Formula & Space group & System & measured & Method & Remark & Result \\
\hline
Ca2NiWO6 & P21/c, monoclinic & - & ordered moment 1.94 μB (for Ni, at 10 K, by neutron diffraction, on a powder) & B3PW91 & - & computed widest band gap in the vicinity of the Fermi level 4.109 eV; computed HOMO-LUMO gap 4.109 eV; largest single-site spin moment (m_max) 1.709 μ_B \\
Pt2SSe3 & - & neutral platinum-on-selenium antisite (site 1 of 2) in a sheet, supercell size: 24 atoms & - & HISS & - & computed widest band gap in the vicinity of the Fermi level 2.266 eV; computed HOMO-LUMO gap 2.266 eV \\
ZnTe & - & rhodium atom occupying a zinc lattice site, 1 out of 16 & undoped ZnTe (cubic, F-43m): band gap 2.26 eV (300 K) & rMS-RPBEl & - & computed widest band gap in the vicinity of the Fermi level 0.430 eV; computed HOMO-LUMO gap 0.341 eV \\
MgNiF5 & C2/c, monoclinic & neutral magnesium-on-nickel antisite, supercell size: 28 atoms & - & r2SCAN meta-GGA & not the ground state & computed widest band gap in the vicinity of the Fermi level 0.449 eV; computed HOMO-LUMO gap 0.174 eV \\
Ca2Al2O5 & Ima2, orthorhombic & mercury atom occupying an aluminum lattice site (4-fold site), 1 out of 8 & - & HSE06 hybrid DFT & doubtful: the moment doesn't fit the electron count, so bands are partly filled on this k-mesh & computed widest band gap in the vicinity of the Fermi level 4.427 eV; computed HOMO-LUMO gap 0.000 eV; total spin moment per cell 0.501 μ_B; largest single-site spin moment (m_max) 0.146 μ_B \\
Ra2AsI & R-3m, rhombohedral & - & - & HSE06 hybrid DFT & - & computed widest band gap in the vicinity of the Fermi level 1.945 eV; computed HOMO-LUMO gap 1.945 eV \\
Na2LaO6I & R-3 & Gd substituting for La, 1 in 7 & - & DD-RSH-CAM & - & computed widest band gap in the vicinity of the Fermi level 6.538 eV; computed HOMO-LUMO gap 6.538 eV; total spin moment per cell 7 μ_B; largest single-site spin moment (m_max) 6.981 μ_B \\
SrH4O2Cl2 & C2/c, monoclinic & sulfur atom occupying a chlorine lattice site, 1 out of 8 & - & DFT-LDA & - & computed widest band gap in the vicinity of the Fermi level 3.705 eV; computed HOMO-LUMO gap 0.230 eV \\
MgZrN2 & Pnma, orthorhombic & copper atom occupying a magnesium lattice site, 1 out of 8 & - & HSE06 hybrid DFT & doubtful & computed widest band gap in the vicinity of the Fermi level 1.873 eV \\
Cs2SnCl4Br2 & I4/mmm, tetragonal & - & - & evGW0@r²SCAN & doubtful & computed widest band gap in the vicinity of the Fermi level 5.007 eV \\
Al2In13Ga9Se24 & P31m, trigonal & small pair separation & - & HSE06+D3(BJ) & - & computed widest band gap in the vicinity of the Fermi level 1.319 eV; computed HOMO-LUMO gap 1.319 eV \\
MgCd2O3 & Cmc21, orthorhombic & zinc atom occupying a cadmium lattice site, 1 out of 12 & - & DFT-LDA & - & computed widest band gap in the vicinity of the Fermi level 0.720 eV; computed HOMO-LUMO gap 0.720 eV \\
chalcopyrite CuAlTe2 & - & - & band gap 2.06 eV & HSE06 hybrid DFT & - & computed widest band gap in the vicinity of the Fermi level 2.235 eV; computed HOMO-LUMO gap 2.235 eV \\
AgIn5S4Se4 & P-42m, tetragonal & nitrogen atom occupying a selenium lattice site, 1 out of 8 & - & evGW0@r²SCAN & doubtful: the step to a band edge, which was taken from another method's bands, may not hold here & computed widest band gap in the vicinity of the Fermi level 0.860 eV; computed HOMO-LUMO gap 0.860 eV \\
SrI4 & P-1, triclinic & - & - & HSE06 hybrid DFT & - & computed widest band gap in the vicinity of the Fermi level 2.607 eV; computed HOMO-LUMO gap 2.607 eV \\
BaSr3Zr4O12 & Pm & - & - & HSE06 hybrid DFT & - & computed widest band gap in the vicinity of the Fermi level 5.145 eV; computed HOMO-LUMO gap 5.145 eV \\
ZrGeO4 & C2/c, monoclinic & - & - & HSE06 hybrid DFT & - & computed widest band gap in the vicinity of the Fermi level 5.771 eV; computed HOMO-LUMO gap 5.771 eV \\
3R-CuGaO2 & - & - & band gap 2.55 eV (powder, optical absorption) & HSE06 hybrid DFT & - & computed widest band gap in the vicinity of the Fermi level 2.417 eV; computed HOMO-LUMO gap 2.417 eV \\
Zr2SnPtS8 & P-3m1, trigonal & - & - & DD-RSH-CAM & - & computed widest band gap in the vicinity of the Fermi level 1.250 eV; computed HOMO-LUMO gap 1.250 eV \\
Zn3S2Se & P3m1, trigonal & - & - & r²SCAN+rVV10 & - & computed widest band gap in the vicinity of the Fermi level 2.076 eV; computed HOMO-LUMO gap 2.076 eV \\
La2SeF2Cl2 & R-3m, rhombohedral & neutral native selenium interstitial, supercell size: 28 atoms & - & DD-PBE0 & - & computed widest band gap in the vicinity of the Fermi level 3.400 eV; computed HOMO-LUMO gap 3.400 eV \\
CsB2TaO6 & Pmn21 & S substituting for O (site 1 of 4), 1 in 24 & - & HSE06 hybrid DFT & - & computed widest band gap in the vicinity of the Fermi level 3.891 eV; computed HOMO-LUMO gap 3.891 eV \\
BaAu2O2 & I41/amd, tetragonal & neutral gold monovacancy, supercell size: 30 atoms & - & optB86b-vdW & - & computed widest band gap in the vicinity of the Fermi level 2.119 eV; computed HOMO-LUMO gap 0.000 eV \\
GeC & P3m1 & N substituting for C (site 4 of 5), 1 in 15 & - & TPSS & - & computed widest band gap in the vicinity of the Fermi level 1.666 eV; computed HOMO-LUMO gap 0.000 eV \\